With r2SCAN+U, we obtain for Ca$_6$ZnMnO$_8$ [P4/mmm] a mean atomic volume of 12.9 Å³ per atom.
With DFT (r2SCAN), we obtain for V$_8$Rh [I4/mmm] a mean atomic volume of 13.2 Å³ per atom.
Calculations on Ho$_2$Ta$_2$C$_3$ [C2/m] with DFT (r2SCAN) yield a mean atomic volume of 15.3 Å³ per atom.
Calculations on ScFe$_4$Si$_2$ [Pnnm] with DFT (r2SCAN) yield a mean atomic volume of 13.2 Å³ per atom.
Calculations on cubic lead hafnate with DFT (r2SCAN) yield a mean atomic volume of 14.1 Å³ per atom. As measured, PbHfO3 (Pbam) has a volume of 13.97 Å³/atom (diffraction).
With HSEsol, we obtain for Ag$_2$Ga$_2$Te$_3$Se [C2] a mean atomic volume of 28.2 Å³ per atom.
With r2SCAN+U, we obtain for V2O3F [Cmcm] a mean atomic volume of 10.6 Å³ per atom.
Calculations on Ba$_5$Nb$_2$O$_9$(O$_2$) [C2/c] with hybrid DFT (HSE06) yield a mean atomic volume of 16.2 Å³ per atom.
With DFT (r2SCAN), we obtain for InAl$_2$F$_9$ [P$\bar{3}$c1] a mean atomic volume of 11.8 Å³ per atom.
Calculations on CaGdPd$_2$As$_2$ [P6$_3$/mmc] with DFT (r2SCAN) yield a mean atomic volume of 20.9 Å³ per atom.
Calculations on Na$_3$InO$_3$ [P2$_1$/c] with DFT (r2SCAN) yield a mean atomic volume of 14.9 Å³ per atom.
Calculations on Ga$_4$GeS$_4$ [Pa$\bar{3}$] with DFT (r2SCAN) yield a mean atomic volume of 21.2 Å³ per atom.